Computed values

[r²SCAN] AgW3 [No. 10], ε_[010] = -1%, uniaxial: mean density of states in a window of roughly ±0.2 eV centred on E_F = 0.600 states/eV per atom
[optB88-vdW] Pt2SSe3 [No. 8], (100) biaxial strain, ε = -0.8% (remark: doubtful): mean density of states in a window of roughly ±0.2 eV centred on E_F = 0.192 states/eV per atom
[LDA+SOC] NaCl-type scandium monobismuthide: mean density of states in a window of roughly ±0.2 eV centred on E_F = 0.230 states/eV per atom, ⟨v_F⟩ = 5.747 10⁵ m/s
[AM05] SnReSe2Te2 [Pm]: mean density of states in a window of roughly ±0.2 eV centred on E_F = 0.470 states/eV per atom
[LDA] HfCd [P4/nmm]: mean density of states in a window of roughly ±0.2 eV centred on E_F = 0.577 states/eV per atom, ⟨v_F⟩ = 4.491 10⁵ m/s
[PBEsol] NiAs-type manganese monotelluride, (0001) biaxial strain, ε = -2% (remark: doubtful): mean density of states in a window of roughly ±0.2 eV centred on E_F = 0.160 states/eV per atom
[rSCAN] AuCoNbY [No. 38], at 12 GPa: mean density of states in a window of roughly ±0.2 eV centred on E_F = 0.468 states/eV per atom, ⟨v_F⟩ = 3.748 10⁵ m/s
[PBE] PtNi3GeSi3 [Pm], +1.5% shear strain between [010] and [100]: mean density of states in a window of roughly ±0.2 eV centred on E_F = 0.336 states/eV per atom, energy relative to the unstrained structure = 0.998 meV per atom, shear stress τ = 1.566 GPa
[WC] C4HfNbTa2V2 [No. 6]: mean density of states in a window of roughly ±0.2 eV centred on E_F = 0.277 states/eV per atom
[PBE] rutile palladium difluoride [No. 136]: mean density of states in a window of roughly ±0.2 eV centred on E_F = 0.818 states/eV per atom
[PBE] 3R-CaSi2 [R-3m], started as R-3m (form 1): mean density of states in a window of roughly ±0.2 eV centred on E_F = 0.234 states/eV per atom, ⟨v_F⟩ = 4.033 10⁵ m/s
[LAK] BaAl4 [I4/mmm], -0.75% uniaxial strain along [001]: mean density of states in a window of roughly ±0.2 eV centred on E_F = 0.244 states/eV per atom
[PBE] CPbSiSn [No. 160]: mean density of states in a window of roughly ±0.2 eV centred on E_F = 0.278 states/eV per atom
[PBEsol] NaMg4Sc [F-43m], +2.4% uniaxial strain along [111], other dimensions held: mean density of states in a window of roughly ±0.2 eV centred on E_F = 0.883 states/eV per atom, energy relative to the unstrained structure = 3.201 meV per atom, axial stress under uniaxial loading (tensile positive) = 1.705 GPa
[PBE] Mo2P4ReTa [No. 25], (001) biaxial strain, ε = +1%: mean density of states in a window of roughly ±0.2 eV centred on E_F = 0.403 states/eV per atom, energy relative to the unstrained structure = 3.745 meV per atom, mean in-plane stress (negative in compression) = 3.988 GPa
[LDA] SrMnSi2 [I4/mmm], at 4 GPa: mean density of states in a window of roughly ±0.2 eV centred on E_F = 0.718 states/eV per atom, spin polarization around the Fermi energy = -24.76 %, highest spin moment of any atom = 1.991 μB
[PBEsol] GeSn [No. 156], ε_[0001] = -2.4%, uniaxial: mean density of states in a window of roughly ±0.2 eV centred on E_F = 0.111 states/eV per atom, axial stress under uniaxial loading (tensile positive) = -2.303 GPa
[PBEsol] BiH6Li [No. 148] (remark: doubtful): mean density of states in a window of roughly ±0.2 eV centred on E_F = 0.081 states/eV per atom
[PW91] face-centered cubic titanium: mean density of states in a window of roughly ±0.2 eV centred on E_F = 1.641 states/eV per atom, ⟨v_F⟩ = 3.582 10⁵ m/s, isotropically averaged Drude plasma energy = 6.091 eV, product of resistivity and electron mean free path, averaged over directions = 5.210 10⁻¹⁶ Ω m² [expt.: Ti (P63/mmc): plasma energy 2.52 eV (Drude fit by eye to infrared optical constants)]
[PBE] MnFeNi2 [I-4m2]: mean density of states in a window of roughly ±0.2 eV centred on E_F = 0.756 states/eV per atom, ⟨v_F⟩ = 2.911 10⁵ m/s, spin polarization around the Fermi energy = -33.52 %, highest spin moment of any atom = 3.254 μB
[PBE] As3BIn2 [No. 156], ε_[0001] = +1%, uniaxial: mean density of states in a window of roughly ±0.2 eV centred on E_F = 0.068 states/eV per atom
[MS2] C2GeSi2Sn [No. 156]: mean density of states in a window of roughly ±0.2 eV centred on E_F = 0.107 states/eV per atom
[PBEsol] GeSi3Sn2 [No. 44], under uniaxial strain of +1.6% in the [001] direction, other dimensions fixed: mean density of states in a window of roughly ±0.2 eV centred on E_F = 0.106 states/eV per atom, energy relative to the unstrained structure = 1.973 meV per atom, axial stress under uniaxial loading (tensile positive) = 1.599 GPa
[r²SCAN] HfZr3N4 [C2/m], -2% uniaxial strain along [100]: mean density of states in a window of roughly ±0.2 eV centred on E_F = 0.307 states/eV per atom, energy relative to the unstrained structure = 5.292 meV per atom, axial stress under uniaxial loading (tensile positive) = -6.954 GPa